monoclinic Cu₂ZnSiSeS₃ in Cm by DFT-r2SCAN => formation energy per atom -0.63 eV atom⁻¹
tetragonal HgCdSe₂ in I4̄2d by r2SCAN+rVV10 => formation energy per atom -0.47 eV atom⁻¹
Cr7Se8 in C2/m by DFT-r2SCAN => formation energy per atom -0.76 eV atom⁻¹
orthorhombic MgCdSeS in Pca2₁ by DFT-HSE06 => formation energy per atom -1.14 eV atom⁻¹
Mg4TeO7 in F-43m by DFT-HSE06 => formation energy per atom -2.06 eV atom⁻¹
monoclinic CaZnSiO₄·H₂O in Cc by DFT-PBEsol => formation energy per atom -2.19 eV atom⁻¹
Ca23CuHf4O32 in Cm by r2SCAN0 => formation energy per atom -3.26 eV atom⁻¹
triclinic Tl₃GeTe₃ in P1̄ by DFT-r2SCAN => formation energy per atom -0.31 eV atom⁻¹
Ag3CuTa8F48 in P-1 by r2SCAN+D4 => formation energy per atom -3.10 eV atom⁻¹
hexagonal CsHg(NO₃)Br₂ in P6₃/mmc by r2SCAN+rVV10 => formation energy per atom -0.88 eV atom⁻¹
orthorhombic antiperovskite Ba₃GeO by r2SCAN+rVV10 => formation energy per atom -1.56 eV atom⁻¹
isoferroplatinum (FePt₃) by DFT-PBEsol => formation energy per atom -0.19 eV atom⁻¹; vs experiment: formation enthalpy = -0.2145 eV/atom (high-temperature direct synthesis calorimetry)
monoclinic Th₂C₂Te in C2/c by DFT-r2SCAN => formation energy per atom -0.92 eV atom⁻¹
tetragonal KBa₈Ag₇Te₈F₈ in I4̄m2 by r2SCAN+rVV10 => formation energy per atom -2.23 eV atom⁻¹
monoclinic TiNbS₄ in C2/m by optB86b-vdW => formation energy per atom -1.25 eV atom⁻¹
orthorhombic CuTe by rev-vdW-DF2 => formation energy per atom -0.04 eV atom⁻¹; vs experiment: formation enthalpy = -6 kcal/mol (298 K)
monoclinic Y₃SbTe₂ in C2/m by DFT-PBEsol => formation energy per atom -1.36 eV atom⁻¹
hexagonal Hf₃Se₂ in P6₃/mmc by r2SCAN+D4 => formation energy per atom -1.11 eV atom⁻¹
rhombohedral Zr₃TaZn₈ in R3m by DFT-r2SCAN => formation energy per atom -0.29 eV atom⁻¹
Ti3PtC2 in P63/mmc by DFT-r2SCAN => formation energy per atom -0.96 eV atom⁻¹
cubic Ag₃PO₄ in P4̄3n by DFT-r2SCAN => formation energy per atom -1.22 eV atom⁻¹; vs experiment: formation enthalpy = -988.31 kJ/mol
tetragonal Hf₃Sb in I4̄, ISPIN = 1 by DFT-r2SCAN => formation energy per atom -0.44 eV atom⁻¹
tetragonal Mg₄CoIn₇Sn₄As₁₆ in I4̄ by r2SCAN+rVV10 => formation energy per atom -0.32 eV atom⁻¹
Na3MoO4 in Pmn21 by r2SCAN+U+rVV10 => formation energy per atom -1.94 eV atom⁻¹
rhombohedral BiInSe₃ in R3̄m by optB86b-vdW => formation energy per atom -0.44 eV atom⁻¹
tetragonal Tm₅Rh₄Ge₁₀ in P4/mbm by DFT-r2SCAN => formation energy per atom -0.84 eV atom⁻¹
triclinic Sr₈Zr₇VO₂₄ in P1̄ by r2SCAN0 => formation energy per atom -3.57 eV atom⁻¹
CdAl4As4S in R3m by r2SCANh => formation energy per atom -0.71 eV atom⁻¹
orthorhombic Ba₈MgZn₁₅O₂₄ in Fmm2 by r2SCANh => formation energy per atom -2.10 eV atom⁻¹
LaCoGeN in P4/nmm by DFT-r2SCAN => formation energy per atom -0.52 eV atom⁻¹
orthorhombic BaYCuSe₃ in Cmcm by DFT-r2SCAN => formation energy per atom -1.85 eV atom⁻¹
scheelite SrWO4 in I41/a by DFT-r2SCAN => formation energy per atom -2.89 eV atom⁻¹; vs experiment: formation enthalpy = -2.84 eV/atom (298 K)